According to PBEsol, V2MoGe6 (C222) has a lowest optical phonon at the zone centre (negative if imaginary) of 112.0 cm⁻¹.
At the WC level, LaSr3Pd (I4mm) shows a lowest optical phonon at the zone centre (negative if imaginary) of 53.18 cm⁻¹.
According to LDA+U, NbVCl6 (Fm-3m) has a volume of 27.3 Å³/atom.
According to vdW-DF-cx, MnTa2 (I4/mmm, #139) has an elastic constant C13 of 178.6 GPa, an elastic constant C33 of 375.4 GPa, an elastic constant C44 of 101.3 GPa, a Poisson's ratio (Hill average) of 0.316, a longitudinal speed of sound in a polycrystal of 5.077 km/s and a transverse speed of sound in a polycrystal of 2.633 km/s.
According to SevenNet-0 (machine-learned potential), SnAl2BaO6 (P4/mmm, #123) has a shear modulus (Hill average) of 29.20 GPa, a Young's modulus (Hill average) of 82.88 GPa, an elastic constant C11 of 187.1 GPa, an elastic constant C12 of 185.0 GPa, an elastic constant C13 of 128.7 GPa and an elastic constant C33 of 282.8 GPa.
At the PBEsol level, ZnAg2SiO4 (I-4, #82) (remark: doubtful: the gap is so narrow that the bands may be inverted) shows a hole mass (harmonic mean over directions) of 2.079 m_e.
According to GW (G0W0@r2SCAN), B-Ta2O5 (C2/c, #15) (uniaxial strain ε = +1.5% along [100]) has a computed smallest direct gap of 4.785 eV. Measurements on unstrained Ta2O5 (Amm2) find a band gap of 4.0 eV (powder, diffuse reflectance).
According to WC, Cu9Cd2Ge (P4/mmm) has a density of states within about 0.4 eV of the Fermi level of 0.262 states/eV per atom.
According to PBEsol, AlZnCuBa (R3m, #160) has a volume of 23.3 Å³/atom.
At the r2SCAN+D4 level, C5H3ClN2O2 (P1) (at 2 GPa) shows a computed smallest direct gap of 2.865 eV.
At the LDA level, Y3Ni2MnAl3 (P-62m) (spins parallel) shows a largest spin moment on one atom of 1.859 μB.
At the r2SCAN level, CdO (Fm-3m) (+0.8% biaxial strain in the (001) plane) shows a density of states within about 0.2 eV of the Fermi level of 0.053 states/eV per atom, an energy relative to the unstrained cell of 1.024 meV/atom and a mean in-plane stress, positive in tension of 1.688 GPa.
At the LDA level, BBr3 (P63/m, #176) (P = 8 GPa) shows a volume of 20.3 Å³/atom.
At the TASK level, Ni3Pd3Fe2 (Pm, #6) (under biaxial strain of +0.75% in the (001) plane) shows a density of states within about 0.2 eV of the Fermi level of 0.905 states/eV per atom, a spin polarisation near the Fermi level of -71.86 % and a largest spin moment on one atom of 3.162 μB.
At the mBEEF level, Zn5CdMgO7 (R3m, #160) (P = 2.5 GPa) (remark: doubtful: the differences between the cells may be largely numerical noise or rounding) shows a volume of 12.4 Å³/atom.
According to LDA, SnPt6Cr (P4/mmm, #123) has a net magnetic moment of 0.34 μB/atom.
According to PBEsol, spinel Ni2GeO4 has a net magnetic moment of 0.57 μB/atom.
According to LDA, HgBaKSb (P-43m, #215) has a hole mass (harmonic mean over directions) of 0.266 m_e.
According to PBEsol, FeV2InN (P4/mmm) (on the lattice of FeCo2InN) has an elastic constant C13 of 198.1 GPa, an elastic constant C33 of 467.4 GPa, an elastic constant C44 of 144.5 GPa, a largest spin moment on one atom of 1.366 μB, a Poisson's ratio (Hill average) of 0.318 and a longitudinal speed of sound in a polycrystal of 7.535 km/s.
At the rSCAN level, Hf2CSe MAX phase shows a formation energy of -1.35 eV/atom.
According to PET-OMat-S (machine-learned potential), NpSi3 (P4/mmm, #123) ((001)-plane biaxial strain: +2.4%, cell clamped out of plane) has an energy relative to the unstrained cell of 12.63 meV/atom and a mean in-plane stress, positive in tension of 4.779 GPa.
At the SOGGA level, Cu5Au4Co (P3m1, #156) shows a net magnetic moment of 0.18 μB/atom.
According to PBEsol, CuCo3CaB (P6/mmm, #191) (under biaxial strain of +0.75% in the (0001) plane) has a strain normal to the (0001) plane of -0.665 %.
According to HSE06, Ag2CaSrO4 (C2/c, #15) has a density of 5.825 g/cm³, a mean distance to the nearest neighbour of 2.147 Å, a lattice constant a of 9.823 Å, a lattice constant b of 9.431 Å, a lattice constant c of 7.034 Å and a β of the conventional cell of 134.5 °.